HSE predicts that TiTe<sub>2</sub>O<sub>6</sub> (C2, No. 5) has an average volume per atom of 18.1 Å³/atom.
r²SCAN predicts that AgBiO<sub>3</sub> (silver bismuthate) (Im-3, No. 204) has an average volume per atom of 14.1 Å³/atom. Experiment gives AgBiO3 (R-3) a volume of 14.81 Å³/atom (diffraction).
r²SCAN gives LiB3N (P-3m1) an average volume per atom of 7.9 Å³/atom.
r²SCAN gives NaGe<sub>28</sub>MoTe<sub>6</sub>Se<sub>24</sub> (P1, No. 1) an average volume per atom of 24.7 Å³/atom.
HSE predicts that Zn<sub>2</sub>P<sub>2</sub>S<sub>6</sub> (zinc phosphorus trisulfide) (P-1, No. 2) has an average volume per atom of 24.1 Å³/atom.
r²SCAN gives Fe2Rh3Zn (P-3m1) an average volume per atom of 13.3 Å³/atom.
r²SCAN+rVV10 predicts that K<sub>2</sub>BaAu<sub>4</sub> (R-3m, No. 166) has an average volume per atom of 34.8 Å³/atom.
HSEsol predicts that SrMg<sub>16</sub>Zn<sub>15</sub>Te<sub>32</sub> (P-42m, No. 111) has an average volume per atom of 31.1 Å³/atom.
r²SCAN+rVV10 predicts that Th<sub>2</sub>InSb (Fm-3m, No. 225) has an average volume per atom of 28.7 Å³/atom.
r²SCAN gives Zr<sub>5</sub>TlC<sub>4</sub>Sb (R3m, No. 160) an average volume per atom of 16.3 Å³/atom.
r²SCAN predicts that NaGdGe<sub>28</sub>Te<sub>6</sub>Se<sub>24</sub> (P1, No. 1) has an average volume per atom of 25.0 Å³/atom.
HSEsol gives BeSi<sub>4</sub>O<sub>9</sub> (C2, No. 5) an average volume per atom of 11.8 Å³/atom.
optB86b-vdW gives Ta5Se2 (I4/mmm) an average volume per atom of 18.8 Å³/atom.
HSEsol gives K<sub>8</sub>Ba<sub>8</sub>Nb<sub>8</sub>TeS<sub>31</sub> (Pm, No. 6) an average volume per atom of 28.5 Å³/atom.
r²SCAN gives CoPt2 (P63mc) an average volume per atom of 14.2 Å³/atom.
r²SCAN gives Cu<sub>8</sub>ZnSi (I4/mmm, No. 139) an average volume per atom of 12.0 Å³/atom.
r²SCAN gives PrCo2B2 (I4/mmm) an average volume per atom of 12.9 Å³/atom.
HSE gives Sr2ScGaSe5 (Cmc2_1, No. 36) an average volume per atom of 26.1 Å³/atom.
r²SCAN gives Zr<sub>2</sub>SnN (P6<sub>3</sub>/mmc, No. 194) an average volume per atom of 17.3 Å³/atom.
r²SCAN gives TiTa<sub>2</sub>B<sub>6</sub> (R-3m, No. 166) an average volume per atom of 9.3 Å³/atom.
r²SCAN gives CsRh<sub>6</sub>Al<sub>4</sub>Bi<sub>2</sub> (P4/mmm, No. 123) an average volume per atom of 19.5 Å³/atom.
r²SCAN predicts that LaCo<sub>2</sub>Al (Pmma, No. 51) has an average volume per atom of 18.6 Å³/atom.
GGA-PBEsol gives Ti<sub>9</sub>Si<sub>5</sub>Te<sub>2</sub> (P2<sub>1</sub>/c, No. 14) an average volume per atom of 16.1 Å³/atom.
r²SCAN+rVV10 gives InSiSe<sub>3</sub> (P-31m, No. 162) an average volume per atom of 25.0 Å³/atom.